Simulation summary

LiS4Zr2 [C2/m] (-2.4% (100) biaxial strain) was studied in r2SCAN, where its atomic volume equals 19.7 Å³ per atom.

Within r2SCAN, rocksalt PbSe (+2% (001) biaxial strain) is found to have an atomic volume of 30.4 Å³ per atom. Experimentally, unstrained PbSe (Fm-3m) has a volume of 28.67 Å³/atom (298 K, diffraction).

Within PBE, C2HfSi [P63mc] is found to have an atomic volume of 13.3 Å³ per atom.

Within non-SCC DFTB (tight binding), 4H-CSi (initialized in form 1 of P63mc) is found to have an atomic volume of 10.5 Å³ per atom. Experiment gives CSi (R3m) a volume of 10.35 Å³/atom (diffraction).

Within LDA, Au2PbSnO4 [P-3m1] is found to have an atomic volume of 16.1 Å³ per atom.

Within PBEsol, C5Ti6 [C2/m] is found to have an atomic volume of 10.9 Å³ per atom.

NbO6SeV [Ima2] was studied in PBE+U, where its atomic volume equals 14.4 Å³ per atom.

Al3InN4 [Pm-3m] (-1% uniaxial deformation along [110]) was studied in PET-OMat-S (machine-learned potential), where its atomic volume equals 9.7 Å³ per atom.

Within LDA, alpha-PbO [P4/nmm] is found to have an atomic volume of 18.9 Å³ per atom. As measured, it has a volume of 19.84 Å³/atom (diffraction).

GeSiZr [C2/c] (-2.4% uniaxial deformation along [001]) was studied in PBEsol, where its atomic volume equals 16.7 Å³ per atom.

Cu2Nb2O7 [C2] was studied in CHGNet 0.3.0 (machine-learned potential), where its atomic volume equals 17.4 Å³ per atom.

CN4Ta2W3 [P3m1] was studied in PET-OMat-S (machine-learned potential), where its atomic volume equals 10.7 Å³ per atom.

Within PET-MAD-S 1.6 (machine-learned potential), PbSeTeZn [P3m1] is found to have an atomic volume of 33.9 Å³ per atom.

Within revPBE, C2NbV [P-6m2] (-3% (0001) biaxial strain) is found to have an atomic volume of 9.9 Å³ per atom.

Within r2SCAN, CNNbTa [P4/mmm] is found to have an atomic volume of 10.9 Å³ per atom.

w-BN was studied in LDA, where its atomic volume equals 5.8 Å³ per atom. In the lab, BN (F-43m) shows a volume of 5.91 Å³/atom (diffraction).

Al4MgO8Zn [F-43m] (+1.2% (001) biaxial strain) was studied in MACE-MPA-0+D3(BJ) (machine-learned potential), where its atomic volume equals 9.6 Å³ per atom.

AuCu2 [P-3m1] (-1% uniaxial strain along [0001]) was studied in PET-OMAD-S (machine-learned potential), where its atomic volume equals 13.5 Å³ per atom.

B6La [Pm-3m] was studied in PBE+D3(BJ), where its atomic volume equals 10.0 Å³ per atom. Measurements on B6La (Pm-3m) find a volume of 10.26 Å³/atom (diffraction).

Ba2O9SrZr3 [Amm2] was studied in rigid-ion Morse (force field) (remark: doubtful), where its atomic volume equals 14.6 Å³ per atom.

Within rev-vdW-DF2, GaB3N3P [Pmm2] (at 4 GPa) is found to have an atomic volume of 10.7 Å³ per atom.

AgS [C2/c] was studied in SevenNet-l3i5 (machine-learned potential), where its atomic volume equals 21.3 Å³ per atom.

Within PBEsol, CrLu2N2O2 [P-6m2] (under an applied pressure of 3 GPa) is found to have an atomic volume of 11.8 Å³ per atom.

Within PET-OMat-S (machine-learned potential), GeTa2Zn [Pmmm] is found to have an atomic volume of 16.5 Å³ per atom.

NbO4Y [P2/c] was studied in SevenNet-l3i5 (machine-learned potential), where its atomic volume equals 12.7 Å³ per atom. When NbO4Y (C2/c) is measured, the volume is 12.22 Å³/atom (diffraction).

Within PBEsol, Hf3MoN4 [Cmmm] is found to have an atomic volume of 11.0 Å³ per atom.

Within PBE, GaO6Sc3 [R-3] (under an applied pressure of 12 GPa) is found to have an atomic volume of 11.1 Å³ per atom.

Within ADP (force field), hcp Zr is found to have an atomic volume of 23.1 Å³ per atom. As measured, it has a volume of 23.28 Å³/atom (diffraction).

Within PET-OMAD-S (machine-learned potential), B3InSb4 [R3m] is found to have an atomic volume of 21.2 Å³ per atom.

Within LDA, IrNiGe [P63/mmc] is found to have an atomic volume of 12.9 Å³ per atom.

Within r2SCAN, CdPbS2 [P3m1] (under an applied pressure of 1 GPa) is found to have an atomic volume of 29.3 Å³ per atom.

O6RuSr2Ti [P4/mmm] was studied in r2SCAN, where its atomic volume equals 12.1 Å³ per atom.